HSE06 predicts that MnB2H8 (space group P-4n2) has a high-frequency relative permittivity of 2.97, a refractive index of 1.72, an optical anisotropy Δn of 0.029, a R (below E_g) of 0.071 and an electronic contribution to the polarizability of 8.63 Å³ per formula unit.
HSE06 predicts that Cu3CaO4 (space group Pm-3n) has a high-frequency relative permittivity of 5.51, a refractive index of 2.35, an optical anisotropy Δn of 0.000, a R (below E_g) of 0.162 and an electronic contribution to the polarizability of 12.2 Å³ per formula unit.
r²SCAN+U and HSE06 predicts that TaCrO4 (space group I41md) has a high-frequency relative permittivity of 4.94, an ε_0 − ε_∞ of 21.6, a refractive index of 2.22, an optical anisotropy Δn of 0.112, a R (below E_g) of 0.144 and an electronic contribution to the polarizability of 8.86 Å³ per formula unit.
r2SCAN predicts that In2Ba2O5 (space group P4/mmm) has a high-frequency relative permittivity of 4.52, an ε_0 − ε_∞ of 28.3, a refractive index of 2.13, an optical anisotropy Δn of 0.138, a R (below E_g) of 0.130 and an electronic contribution to the polarizability of 19.1 Å³ per formula unit.
HSE06 gives Mg3HgS4 (space group P-43m) a high-frequency relative permittivity of 4.48, a refractive index of 2.12, an optical anisotropy Δn of 0.000, a R (below E_g) of 0.128 and an electronic contribution to the polarizability of 24.0 Å³ per formula unit.
HSE06 gives MnSmCsSe3 (space group Cmcm) a high-frequency relative permittivity of 4.95, a refractive index of 2.22, an optical anisotropy Δn of 0.328, a R (below E_g) of 0.144 and an electronic contribution to the polarizability of 25.3 Å³ per formula unit.
HSE06 predicts that Y3BiRu4O14 (space group R-3m) has a high-frequency relative permittivity of 7.00, a refractive index of 2.65, an optical anisotropy Δn of 0.158, a R (below E_g) of 0.204 and an electronic contribution to the polarizability of 42.2 Å³ per formula unit.
In experiments on MgSiO3 (Pbca), the electronic permittivity is 2.66 (along c, 60 K, polarised infrared reflectance). In experiments on MgSiO3 (clinoenstatite, P21/c), the refractive index is 1.654 (at 589 nm). In experiments on MgSiO3 (enstatite, Pbca), the size of the birefringence is 0.01 (at 589 nm). HSE06 predicts that high-pressure clinoenstatite (MgSiO3) has a high-frequency relative permittivity of 2.74, a refractive index of 1.65, an optical anisotropy Δn of 0.015, a R (below E_g) of 0.061 and an electronic contribution to the polarizability of 4.42 Å³ per formula unit.